KHF2 (I4/mcm): theory against experiment

Lattice constant c. Measurements give 6.824 Å (tetragonal). Calculations give 6.507 Å with DFT (LDA).

Highest zone-center phonon (calculated without LO-TO splitting). Measurements give 1450 cm⁻¹ (infrared absorption between 90 and 293 K). Calculations give 1751 cm⁻¹ with DFT (LDA).

Lattice constant a. In the lab it is 5.681 Å (tetragonal). Calculations give 5.462 Å with DFT (LDA).

Density. In the lab it is 2.37 g/cm³ and 2.36 g/cm³. Calculations give 2.672 g/cm³ with DFT (LDA).

Volume. In the lab it is 13.68 Å³/atom (diffraction). Calculations give 14.23 Å³/atom with DFT (PBE), 13.64 Å³/atom with PET-OMat-S+D3(BJ) (machine-learned potential), 14.16 Å³/atom with SevenNet-0 (machine-learned potential), 15.77 Å³/atom with RPBE, 13.85 Å³/atom with PBE+D3, 13.35 Å³/atom with PET-OMAD-S (machine-learned potential) and 12.13 Å³/atom with DFT (LDA).

Formation energy. Measurements give -920.1 kJ/mol, or -2.384 eV/atom (formation enthalpy, tetragonal, 298 K), -920 kJ/mol, or -2.38 eV/atom (formation enthalpy, 298 K), -221.72 kcal/mol, or -2.4037 eV/atom (formation enthalpy, α, 298 K) and -931.23 kJ/mol, or -2.4129 eV/atom (formation enthalpy, α, single crystal, 298.15 K, decomposition calorimetry). Calculations give -2.494 eV/atom with PBE+D3, -2.241 eV/atom with RPBE, -2.292 eV/atom with SevenNet-0 (machine-learned potential) and -2.528 eV/atom with DFT (LDA).